[HSE06, with the vacuum from r2SCAN+rVV10] CdCl2 (P-3m1), (0001) surface: ionisation energy by HSE06 = 8.89 eV, electron affinity by HSE06 = 3.89 eV
[VASP (PBE)] 1.5 µm, 1×10¹⁵ cm⁻³ doped Al3GaAsSb3 layer: breakdown voltage = 31.9 V, log10 of the tunnelling current at breakdown = -4.45 A/cm², electrons' drift velocity at breakdown = 0.538 10⁷ cm/s
[our DFT code (r2SCAN)] MoS2 doped with phosphorus (10^19.2 cm⁻³) and oxygen (10^16.6 cm⁻³) and annealed at 600 °C following growth at 1100 °C in 10^−4 bar of hydrogen with anion share 0.55 (remark: hydrogen from H2 or its compound with the anion, whichever gives it the lower chemical potential; in holes, at the solubility limit): log10 of the doping limit per cm³ = 18.80
[r²SCAN] BeRh2Si (#123): formation energy = -0.77 eV/atom
[PBEsol ΔSCF, scaled to measurement] Ca(PF6)Cl (P-1): energy of Ce³⁺'s lowest 4f-5d absorption = 4.22 eV, energy of Ce³⁺'s 5d-4f emission = 4.08 eV
[HSE06 with charged-cell correction] 4H-SiC, doped with 10^18.8 cm⁻³ Al, grown at 1800 °C with anion share 1: acceptor level = 0.213 eV
[HSE06] Zn4Cd2Ba3O9 (#12): calculated band gap = 2.52 eV
[two-component LDA] 2H-BaNiO3 (P63/mmc): positron lifetime in the perfect crystal = 155 ps
[r²SCAN] Be2ZnO3 (#9): volume = 8.2 Å³/atom
[r2SCAN+rVV10] GaZrS2 (R-3m), (0001) surface: surface energy = 0.19 J/m2
[r²SCAN] TiYNaO4 (#62): electron self-trapping energy = 1.02 eV, depth of the self-trapped electron's level = 2.28 eV, depth of the level of an electron self-trapped on Ti = 2.28 eV
[PBE-D3(BJ)] CAN-type GaPO4 at 290 K and 8 bar: energy above the quartz form = 10.3 kJ/mol per T
[PBE] LiC2 (P6/mmm): formation energy = 0.18 eV/atom
[two-component LDA] L12 AlZr3: positron lifetime in the perfect crystal = 156 ps
[VASP (PBEsol with hybrid band edges)] GaAs grown at 900 °C (anion share 0.7) with Zn at a doping level of 10^19.3 cm⁻³ (remark: in holes, at the solubility limit): log10 of the doping limit per cm³ = 20.21
[VASP (PBEsol with hybrid band edges)] CuScO2, doped with 10^20.7 cm⁻³ Mg, grown at 1100 °C with anion share 0.75 and copper share 1: log10 of the holes per cm³ = 18.58, log10 of the solubility per cm³ = 20.78, supersaturation = -0.0430 eV